| compound | space group | system | theory | remark | calculated minimum direct band gap [eV] | measured |
|---|---|---|---|---|---|---|
| thortveitite-type yttrium disilicate | - | (110) facet, 5.4 Å film | HSE03 | - | 5.065 | - |
| trigonal In$_{2}$SSe | #156 | 2D sheet, 2 layers | r2SCAN+D3(BJ) | - | 1.673 | - |
| rhombohedral lithium gallium telluride (LiGaTe$_{2}$) | #160 | (11$\bar{2}$0) facet, 15.4 Å film | GGA-PBE | - | 0.437 | bulk LiGaTe2 (I-42d): band gap 2.41 eV |
| GaAlNP | P3m1 | (11-20) surface, 7.0 Å film | r²SCAN | - | 1.635 | - |
| antifluorite potassium selenide | #225 | - | HSE06@PBE | - | 3.413 | - |
| β-silicon nitride | - | (0001) facet, 4.4 Å film | PBE0@PBE | - | 3.496 | bulk Si3N4 (c (cubic), Fd-3m): band gap 4.8 eV |
| rhombohedral antimony trisulfide (Sb$_{2}$S$_{3}$) | #166 | 2D sheet, 1 layer | PBE+D3(BJ) | - | 1.026 | bulk Sb2S3 (Pnma): smallest direct gap 1.72 eV (single crystal, direct, optical absorption) |
| rhombohedral Al$_{2}$AsP | #160 | (11$\bar{2}$0) facet, 7.9 Å film | GGA-PBE | - | 1.606 | - |
| monoclinic arsenic triselenide (As$_{2}$Se$_{3}$) | #12 | 2D sheet, 1 layer | r2SCAN+D4 | - | 1.079 | bulk As2Se3 (phase not stated): smallest direct gap 2.2 eV (single crystal, optical absorption and photoconduction) |
| rhombohedral MgO$_{2}$Zn | #166 | (10$\bar{1}$0) facet, 3.5 Å film | GGA-PBE | - | 1.402 | MgO2Zn (alloy, P63mc): band gap 4.5 eV (film) |
| cubic cesium tin(IV) iodide (Cs$_{2}$SnI$_{6}$) | #225 | (111) facet, 20.9 Å film | PBE0@PBE | - | 1.837 | - |
| monoclinic AlAsInP | #9 | (010) facet, 4.1 Å film | RPBE | - | 2.124 | - |
| CuPt-ordered As$_{2}$GaIn | - | (11$\bar{2}$0) facet, 8.3 Å film | GGA-PBE | - | 1.196 | Ga0.5In0.5As (alloy, F-43m): band gap 0.72 eV (polycrystal, 300 K, direct, n = 5e16 to 2.5e18 cm-3, photoconductivity) |
| rhombohedral bismuth telluride | - | 2D sheet, 1 layer | HSE | - | 1.695 | bulk Bi2Te3 (R-3m): smallest direct gap 0.18 eV |
| rhombohedral indium monotelluride (InTe) | #160 | - | PBEsol+D3(BJ) | - | 0.148 | InTe (tetragonal TlSe-type, I4/mcm): band gap 0.4 eV (77 K, scanning tunnelling spectroscopy) |
| rhombohedral MgSSeZn | #160 | (11$\bar{2}$0) facet, 6.0 Å film | HSE06@PBE | - | 3.520 | - |
| monoclinic MoS$_{4}$Se$_{2}$W$_{2}$ | #8 | - | PBE+D3(BJ) | - | 1.458 | - |
| trigonal CdMgSTe | #156 | (11$\bar{2}$0) facet, 8.6 Å film | PBE+D3(BJ) | - | 1.952 | - |
| rock-salt sodium bromide | #225 | (110) facet, 6.4 Å film | HSE | - | 4.521 | bulk NaBr (Fm-3m): band gap 7.1 eV |
| 3C-silicon carbide | #216 | (110) facet, 4.7 Å film, hydrogen-capped | PBE0@PBE | - | 4.530 | bulk SiC (cubic, F-43m): smallest direct gap 6.0 eV (300 K) |
| orthorhombic HgSeTe$_{2}$Zn$_{2}$ | #44 | (100) facet, 4.3 Å film | GGA-PBE | - | 1.724 | - |
| cadmium selenide (CdSe) | - | film, in (10$\bar{1}$0) orientation,, about 8 Å thick | HSE | - | 2.192 | - |
| hieratite (potassium hexafluorosilicate) | - | - | r²SCAN | - | 8.124 | optical gap 9.6 eV (powder, 7.3 K, exciton peak in synchrotron VUV luminescence excitation spectrum) |
| rhombohedral zinc sulfide (ZnS) | #160 | (11$\bar{2}$0) facet, 9.6 Å film | PBEsol+D3(BJ) | - | 2.714 | bulk ZnS (sphalerite, F-43m): band gap 3.6 eV (at Γ) |
| PbSbS2Br | C2/m | (100) surface, 13.7 Å film | PBE0@PBE | - | 2.386 | - |
| 3R-molybdenum disulfide | - | 2D sheet, 5 layers | HSE | - | 2.052 | - |
| Ga3PAs2 | Imm2 | (010) surface, 5.9 Å film | HSE06@PBE | - | 1.470 | - |
| GeBiSbTe4 | R3m | sheet, 1 layer | LAK | - | 0.763 | bulk GeBiSbTe4 (trigonal, R-3m): band gap 0.2 eV |
| cubic SrTe$_{2}$ | #205 | (001) facet, 4.0 Å film | GGA-PBE | - | 1.459 | - |
| AuSbTe2 | R3m | (11-20) surface, 4.1 Å film | GGA-PBE | doubtful: the gap is so narrow that the bands may be crossed or inverted | 0.121 | - |
| orthorhombic Ga$_{3}$PSb$_{2}$ | #44 | (010) facet, 18.7 Å film | r2SCAN+D3(BJ) | - | 0.690 | - |
| hexagonal lead sulfide (PbS) | #186 | (10$\bar{1}$0) facet, 7.1 Å film | LDA | - | 0.720 | bulk PbS (rocksalt, Fm-3m): smallest direct gap 0.41 eV (300 K) |